## Gd₂Ru₂Al [#64]
PBE+U results
enthalpy of formation: -0.40 eV atom⁻¹

## ordered W₀.₂₅Mo₀.₇₅Te₂ [#44], -2.4% biaxial strain in the (001) plane
rev-vdW-DF2 results
maximum distance from W to its first-shell neighbors: 2.736 Å
ε⊥ (normal to the (001) plane): 0.867 %

## TaMoSe₄, free-standing 2D crystal, +1.5% uniaxial strain in its plane, at right angles to a shortest lattice vector
DFT (PBE) results
vacuum work function: 5.42 eV

## antiperovskite Sc₃SnC, on the lattice of Sc3AlC
PET-OMat-S (machine-learned potential) results
aggregate compressional wave velocity VP: 6.745 km/s
aggregate shear-wave velocity VS: 4.153 km/s
Debye temperature from elastic constants: 517.1 K

## ordered Hf₀.₅Zr₀.₅O₂ [#59]
DFT (PBEsol) results
enthalpy of formation: -3.51 eV atom⁻¹

## RbMgLaMoO6 [F-43m]
revTPSS results
remark: doubtful
directional harmonic mean hole mass ⟨1/mh*⟩⁻¹: 1.591 m_e

## LuScAl4O8 [C2/m]
DFT (PBEsol) results
density ρ: 4.949 g/cm^3
⟨dNN⟩: 1.876 Å
lattice parameter a: 16.68 Å
length of lattice vector b: 3.268 Å
lattice parameter c: 5.649 Å
conventional-cell β: 96.57 deg

## Cs₂LiVS₄ [#70], -1.2% uniaxial strain along [010]
DFT-LDA results
atomic volume: 27.5 Å3/atom
expt.: unstrained Cs2LiVS4 (Fddd): volume 29.98 Å³/atom (diffraction)

## Hf₃Ge₃N₈ [#146]
PET-OMat-S (machine-learned potential) results
c44: 64.60 GPa
VRH Poisson's ratio: 0.307
aggregate compressional wave velocity VP: 4.860 km/s
aggregate shear-wave velocity VS: 2.566 km/s
Debye temperature from elastic constants: 363.0 K

## BiSbS3, sheet, -1.5% uniaxial strain in its plane, at right angles to a shortest lattice vector
DFT (PBE) results
remark: doubtful
ionization potential: 6.07 eV

## RbNaFeO₂ [#15]
r2SCAN meta-GGA results
theoretical Eg sampled on the k-grid (possibly larger than the full-zone gap, set to 0 when less than 0.1 eV): 1.19 eV

## ordered Cd₀.₅Zn₀.₅Te [#156], +1.6% uniaxial strain along [1-100], other dimensions held
GLLB-SC results
directional harmonic mean hole mass ⟨1/mh*⟩⁻¹: 0.238 m_e

## WSSe [#164], -1.2% biaxial strain in the (0001) plane
optB88-vdW results
theoretical Eg: 0.74 eV
expt.: WSSe (P3m1): optical gap 1.84 eV (film, 1 layer, photoluminescence band centre)

## CoNi3Si8 [C2/m]
DFT (PBE) results
mean density of states in a window of roughly ±0.4 eV centred on EF: 0.196 states/eV per atom

## TaW₃Si₈ [#139], +2% uniaxial strain along [001]
DFT (PBEsol) results
mean density of states in a window of roughly ±0.4 eV centred on EF: 0.238 states/eV per atom

## KLiPb₂Cl₆ [#123]
DFT-LDA results
density ρ: 3.368 g/cm^3
⟨dNN⟩: 2.971 Å
lattice parameter a: 5.490 Å
lattice parameter c: 11.01 Å
average of the 12 shortest interatomic distances from the K site: 3.905 Å

## MoAl [#65]
r2SCAN meta-GGA results
atomic volume: 15.1 Å3/atom

## Ga₂SiO₅ [#62]
MACE-MPA-0 (machine-learned potential) results
enthalpy of formation: -2.35 eV atom⁻¹

## hcp Ag [P63/mmc], +1.5% biaxial strain in the (0001) plane
EAM (force field) results
atomic volume: 17.4 Å3/atom
expt.: unstrained Ag (P63/mmc): volume 17.81 Å³/atom (diffraction)

## MoSeTe [#156], +4.5% shear strain between [11-20] and [0001]
rev-vdW-DF2 results
ΔE vs. the undeformed cell: 2.426 meV/atom
shearing stress (τ): 0.623 GPa

## HfTi₇Si₇Ge [#6], +1.5% biaxial strain in the (001) plane
DFT (PBE) results
mean density of states in a window of roughly ±0.4 eV centred on EF: 0.424 states/eV per atom

## ordered Sn₀.₁Si₀.₄Ge₀.₅ [#44]
r2SCAN meta-GGA results
atomic volume: 22.6 Å3/atom

## Pb2ZrSnO6 [P4mm]
DFT (PBEsol) results
atomic volume: 14.1 Å3/atom

## IrCo7 [P-6m2], +3% biaxial strain in the (0001) plane
DFT (PBEsol) results
atomic volume: 11.5 Å3/atom